We ran DFT (r2SCAN) on Al$_9$O$_{26}$Te$_4$H (Cm) and found that its mass density is 5.25 g/cm³, its E$_{compound}$ − E$_{competing}$ phases is 38 meV per atom and its cohesion energy is 5.30 eV/atom.

When IrK$_3$O$_5$ (P1) (spin polarization neglected) is calculated with DFT (r2SCAN), the mass density is 4.11 g/cm³, the cohesion energy is 3.91 eV/atom and the total DOS at the Fermi energy is 1.333 per eV per atom.

We ran a hybrid's calculation of manganese's light (HSE06 ΔSCF on r2SCAN+U's structure, scaled to measurement) on GaMg$_2$Lu$_3$Ge$_2$O$_{12}$ (I4$_1$/acd) and found that its E$_{em}$(Mn²⁺) is 1.64 eV.

When cubic TiPbO$_3$ (Pm$\bar{3}$m) is calculated with hybrid DFT (HSE06), the theoretical energy band gap is 2.72 eV.

We ran HSE06+D3 on a neutral S vacancy in BiSbS3 (Pnma) (S-rich) and found that its defect formation energy is 1.89 eV.

When Al$_{14}$Zr$_4$Ba$_4$Te (P2/m) is calculated with DFT (r2SCAN), the net magnetic moment μ is 0.00 μB per atom.

We ran r2SCAN+U on MoLi$_4$O$_5$ (I4) and found that its rigidity modulus is 57 GPa and its Young's modulus E is 137 GPa.

When Nb$_3$ZrN$_4$ (Pm$\bar{3}$m) is calculated with DFT (r2SCAN), the formation enthalpy is -1.31 eV/atom.

We ran hybrid DFT (HSE06) on BiSb$_2$AsO$_6$ (P$\bar{1}$) and found that its theoretical energy band gap is 3.47 eV.

When Sn$_2$SrN$_2$ (R$\bar{3}$m) is calculated with r2SCAN+rVV10, the formation enthalpy is -0.34 eV/atom.

When the (001) surface of Sr4Ti4CN7 (P-42m) is calculated with DFT (r2SCAN), the surface energy σ is 0.75 J m-2.

When Ta6Ir2Pt5Sn7 (P1) is calculated with DFT (r2SCAN), the formation enthalpy is -0.57 eV/atom.

When the (107) face of AgI (I4/mmm) is calculated with r2SCAN+rVV10 (remark: perhaps lowered by a distortion), the surface energy σ is 0.25 J m-2.

When SnHgSr$_3$S$_4$F$_4$ (C222$_1$) is calculated with DFT (r2SCAN), the mass density is 4.61 g/cm³, the E$_{compound}$ − E$_{competing}$ phases is 51 meV per atom and the cohesion energy is 4.34 eV/atom.

When Cs2CaH2Cl2 (I4/mmm) is calculated with r2SCAN+rVV10, the formation enthalpy is -1.55 eV/atom.

We ran DFT (r2SCAN) on the (01$\bar{1}$1) face of AcLi$_3$As$_2$ (P$\bar{3}$m1) and found that its surface energy σ is 0.59 J m-2.

When Ba$_4$Cu$_3$O$_{10}$S (I$\bar{4}$3m) is calculated with r2SCAN+U, the mass density is 5.80 g/cm³ and the E$_{compound}$ − E$_{competing}$ phases is 148 meV per atom.

We ran DFT (r2SCAN) on the (11-21) surface of ScPtP (P-62m) and found that its surface energy σ is 1.14 J m-2.

When Ti4Pt2B9 (P3m1) is calculated with DFT (r2SCAN), the E$_{compound}$ − E$_{competing}$ phases is 62 meV per atom and the cohesion energy is 6.61 eV/atom.

When ZrMgCl$_6$ (P$\bar{3}$1c) is calculated with r2SCAN+U, scaled to measurement, the r²SCAN+U emission energy E$_{em}$ of Mn²⁺ is 1.88 eV.

When PaCoSn (F-43m) is calculated with DFT (r2SCAN), the bulk modulus K is 134 GPa.

When SrLi$_2$GeO$_4$ (I$\bar{4}$2m) is calculated with hybrid DFT (HSE06), the theoretical smallest valence-to-conduction band separation at the same k-point is 6.11 eV.

We ran DFT (r2SCAN) on the (01$\bar{1}$3) face of AlAu$_2$O$_2$ (P$\bar{3}$m1) and found that its work function is 5.86 eV.

When NbNaSiSb (P4/nmm) is calculated with r2SCAN+rVV10, the theoretical energy band gap is 0.00 eV.

When MoVC (Pnma) is calculated with DFT (r2SCAN), the volume is 11.6 Å^3/atom.

When MoScGe (I4/mmm) is calculated with DFT (r2SCAN), the average energy of a set of vacancies is 2.15 eV.

We ran DFT (r2SCAN) on Ni$_6$Co$_{14}$Fe$_3$B$_6$ (R$\bar{3}$m) and found that its rigidity modulus is 106 GPa and its Young's modulus E is 277 GPa.

We ran DFT (r2SCAN) on Cu$_2$SiS$_3$ (P3$_1$) and found that its formation enthalpy is -0.55 eV/atom.

When GdZr6WO16 (I-4m2) is calculated with DFT (r2SCAN), the mass density is 7.01 g/cm³, the E$_{compound}$ − E$_{competing}$ phases is 71 meV per atom and the cohesion energy is 7.28 eV/atom.

When the (112) face of ZnLa$_2$BaO$_5$ (I4/mcm) is calculated with DFT (r2SCAN), the surface energy σ is 0.98 J m-2.

We ran DFT (r2SCAN) on VO$_5$As (P4/n) and found that its bulk modulus K is 42 GPa.

We ran DFT (r2SCAN) on Zr3Re10N20 (Pnnm) and found that its bulk modulus K is 233 GPa.